Computed values

ScBiIn2O6 in P-6m2 by SevenNet-l3i5 (machine-learned potential) (remark: without LO-TO splitting) -> highest zone-center phonon frequency 571 cm-1
HfZrO<sub>4</sub> (hafnium zirconate) in Pm by HSEsol -> volume 11.0 Å³/atom
HfTe in P4/nmm, +2.4% biaxial strain in the (001) plane by HSE06+D3(BJ) (remark: doubtful: it relaxed to a cell whose proportions differ from the given one's by over 8%) -> density of states within about 0.2 eV of the Fermi level 0.335 states/eV per atom, mean Fermi velocity 3.659 10⁵ m/s, energy relative to the unstrained cell 15.95 meV/atom, mean in-plane stress, positive in tension 5.057 GPa
C<sub>4</sub>H<sub>8</sub>I<sub>4</sub>Sn in P-42<sub>1</sub>c by r²SCAN+D3(BJ) -> lattice constant a 9.316 Å, lattice constant c 7.310 Å, density 3.572 g/cm³, mean distance to the nearest neighbour 1.400 Å, shortest distance from H to its first shell of neighbours 1.086 Å, longest distance from H to its first shell of neighbours 1.087 Å; vs measured: a = 9.402, c = 7.405 Å (298 K, diffraction)
ZnHfN2 in I41/amd by TM -> calculated smallest direct gap 1.811 eV
AlLuO<sub>8</sub>Ta<sub>2</sub> in P2 by AK13 -> median energy of the optical transitions 9.323 eV
C<sub>16</sub>H<sub>12</sub>N<sub>8</sub>Se<sub>2</sub> in P-1 by r²SCAN+D3(BJ) (remark: doubtful) -> mean electron effective mass 5.87 m_e
Sc4CSeS2 in P-1 by r²SCAN -> volume 17.1 Å³/atom
Se in C2/m, at 8 GPa by LDA (VWN) (remark: doubtful: it includes the strain energy of another functional's geometry) -> enthalpy relative to the R-3m structure -10.91 meV/atom
Cr<sub>2</sub>FePt<sub>9</sub> in P4/mmm by GGA-PBEsol -> density of states within about 0.4 eV of the Fermi level 1.109 states/eV per atom, spin polarisation near the Fermi level 26.85 %, shear modulus (Hill average) 108.6 GPa, Young's modulus (Hill average) 286.2 GPa, elastic constant C11 371.6 GPa, elastic constant C12 205.2 GPa
Ni7Sb in Fm-3m by GGA-PBEsol -> density of states within about 0.2 eV of the Fermi level 1.390 states/eV per atom, spin polarisation near the Fermi level -51.69 %, largest spin moment on one atom 0.481 μB
PuSi2 in Cmmm by PET-OMat-S (machine-learned potential) -> volume 18.4 Å³/atom; vs measured: PuSi2 (I41/amd): volume 17.99 Å³/atom (diffraction)
PdNi2CuIn6 in Pm by SevenNet-0 (machine-learned potential) -> volume 19.1 Å³/atom
Ta3W2Mo in Cmmm by LDA -> calculated band gap 0.00 eV
Nb3W5 in Im-3m, -3.6% biaxial strain in the (001) plane, other dimensions held by r²SCAN -> calculated band gap 0.00 eV
PbIn2SnO6 in R-3, at 6 GPa by r²SCANh -> calculated smallest direct gap 2.990 eV